Calculated properties

Task: estimate the SevenNet-0 (machine-learned potential) result for cubic AgYScAl (F-43m).
Answer: E_form -0.38 eV atom⁻¹

Task: estimate the DFT (PBEsol) result for rhombohedral InAlPAs (R3m).
Answer: E_form -0.33 eV atom⁻¹

Task: estimate the DFT (PBEsol) result for monoclinic BaPbS2 (Pm).
Answer: E_form -1.35 eV atom⁻¹

Q: What does DFT (PBEsol) give for tetragonal CsKHgSe2 (I-4m2)?
A: The E_form is -0.71 eV atom⁻¹.

Task: estimate the DFT (PBEsol) result for orthorhombic Sc2YN3 (Immm).
Answer: E_form -1.97 eV atom⁻¹

Task: estimate the DFT (LDA) result for tetragonal CrMn2Pt (P4/mmm) (remark: doubtful).
Answer: E_form -0.11 eV atom⁻¹

Task: estimate the DFT (PBEsol) result for CdMg5S4Te2 (P3m1).
Answer: E_form -1.05 eV atom⁻¹

Q: What does DFT (r2SCAN) give for orthorhombic WMoRu3Rh3 (Amm2)?
A: The E_form is -0.20 eV atom⁻¹.

Q: What does r2SCAN+rVV10 give for Ge3C (P3m1)?
A: The E_form is 0.57 eV atom⁻¹.

Task: estimate the DFT (r2SCAN) result for rhombohedral BaLuB2O6 (R-3).
Answer: E_form -2.93 eV atom⁻¹

Q: What does DFT (PBEsol) give for rhombohedral YC6 (R-3m)?
A: The E_form is -0.08 eV atom⁻¹.

Q: What does hybrid DFT (HSE06) give for trigonal PbSiCSn (P3m1)?
A: The E_form is 0.71 eV atom⁻¹.

Task: estimate the optB88-vdW result for monoclinic WP4 (C2/c).
Answer: E_form -0.25 eV atom⁻¹

Q: What does DFT (PBEsol) give for Pb7Si (P-43m)?
A: The E_form is 0.37 eV atom⁻¹.

Q: What does DFT (LDA) give for monoclinic NbO2F (niobium dioxyfluoride) (Cc) (remark: doubtful: it includes the strain energy of another functional's geometry)?
A: The E_form is -3.14 eV atom⁻¹.

Q: What does RPA@r2SCAN give for orthorhombic WAl (Pmma)?
A: The E_form is 0.06 eV atom⁻¹.

Q: What does r2SCAN+D4 give for orthorhombic InGaAlSb3 (Pmm2) (remark: doubtful: it includes the strain energy of another functional's geometry)?
A: The E_form is -0.21 eV atom⁻¹.

Q: What does DFT (PBEsol) give for tetragonal ZrNbSb (I4/mmm)?
A: The E_form is -0.58 eV atom⁻¹.

Task: estimate the rev-vdW-DF2 result for cubic TiPtSi (F-43m).
Answer: E_form -0.94 eV atom⁻¹

Q: What does DFT (r2SCAN) give for orthorhombic TiWSi2O8 (Imm2)?
A: The E_form is -2.66 eV atom⁻¹.

Task: estimate the DFT (r2SCAN) result for Ba2LuO3F (P4/nmm).
Answer: E_form -3.50 eV atom⁻¹

Task: estimate the MACE-MPA-0 (machine-learned potential) result for triclinic Sc2InAuO6 (P-1).
Answer: E_form -2.28 eV atom⁻¹

Q: What does DFT (LDA) give for hexagonal VNiC (P-62m) (remark: doubtful: it includes the strain energy of another functional's geometry)?
A: The E_form is -0.17 eV atom⁻¹.

Q: What does LAK give for A15 Mo3Al?
A: The E_form is -0.26 eV atom⁻¹.

Q: What does MACE-MPA-0 (machine-learned potential) give for monoclinic Al2Hf2O7 (C2/m)?
A: The E_form is -3.26 eV atom⁻¹.

Task: estimate the DFT (PBEsol) result for AgAuGa2Se4 (I-4).
Answer: E_form -0.35 eV atom⁻¹

Task: estimate the SevenNet-0 (machine-learned potential) result for trigonal PdAgNiSn2 (P3m1).
Answer: E_form -0.23 eV atom⁻¹

Q: What does SCAN give for orthorhombic Pb2CdSnS4 (Pmm2) (remark: doubtful: it includes the strain energy of another functional's geometry)?
A: The E_form is -0.56 eV atom⁻¹.

Q: What does optB88-vdW give for monoclinic Sr2CAs2ClBr (Cm)?
A: The E_form is -1.13 eV atom⁻¹.

Q: What does DFT (r2SCAN) give for tetragonal Mo2PtNi (I4/mmm)?
A: The E_form is -0.13 eV atom⁻¹.

Task: estimate the DFT (r2SCAN) result for tetragonal MnNi2Ga (P4/mmm).
Answer: E_form -0.37 eV atom⁻¹
Experimentally, MnNi2Ga (Fm-3m) has a formation enthalpy of -119 kJ/mol (give or take 0.04, by high-temperature direct reaction calorimetry).

Task: estimate the DFT (LDA) result for La2GaSbTe6 (Cm).
Answer: E_form -0.74 eV atom⁻¹